Computed values

SevenNet-0 (machine-learned potential) predicts that lanthanum scandate (space group #140) has a volume of 13 Å³/atom. Experimentally, LaScO3 (Pnma) has a volume of 13.31 Å³/atom (diffraction).
PET-MAD-S 1.6 (machine-learned potential) gives Pb2SbVO6 (space group #38) a volume of 17 Å³/atom.
EAM (force field) gives PtNiAgCu5 (space group #25) a volume of 13 Å³/atom.
GGA-PBEsol predicts that PbSn4S5 (space group I4/mmm) has a volume of 24 Å³/atom.
GGA-PBEsol predicts that CoNiCuAl3 (space group #6) has a volume of 12 Å³/atom.
GGA-PBE predicts that Ti6BSi2 (space group #189) (-0.8% biaxial strain in the (0001) plane) has a volume of 15 Å³/atom. Experiment gives unstrained Ti6BSi2 (P-62m) a volume of 14.86 Å³/atom (diffraction).
MACE-MPA-0+D3(BJ) (machine-learned potential) gives Li2SrTa2O7 (space group #139) a volume of 12 Å³/atom. Experiment gives it a volume of 11.83 Å³/atom (diffraction).
MACE-MPA-0 (machine-learned potential) gives CoPdSi4 (space group #166) a volume of 15 Å³/atom.
MACE-MPA-0 (machine-learned potential) predicts that OsRuB4 (space group #25) (-1% biaxial strain in the (001) plane) has a volume of 9 Å³/atom.
GGA-PBEsol gives GeSn3O8 (space group #71) a volume of 11 Å³/atom.
r2SCAN+D3(BJ) predicts that ZnTe (space group F-43m) (+2% biaxial strain in the (001) plane) has a volume of 29 Å³/atom. As measured, unstrained ZnTe (F-43m) has a volume of 28.22 Å³/atom (diffraction).
GGA-PBEsol predicts that coesite (silica) (-4.5% biaxial strain in the (001) plane) has a volume of 11 Å³/atom. As measured, unstrained SiO2 (C2/c) has a volume of 11.38 Å³/atom (diffraction).
PET-OMat-S+D3(BJ) (machine-learned potential) predicts that sodalite-type Cd4Al6O12S (-3% uniaxial strain along [111]) has a volume of 15 Å³/atom.
MACE-MPA-0 (machine-learned potential) predicts that BaSrO2 (space group R-3m) has a volume of 29 Å³/atom.
r2SCAN+SOC gives tantalum nitride (space group #194) a volume of 11 Å³/atom. Measurements on it find a volume of 9.89 Å³/atom (diffraction).
GGA-PBEsol gives In2BP2As (space group I-4m2) a volume of 21 Å³/atom.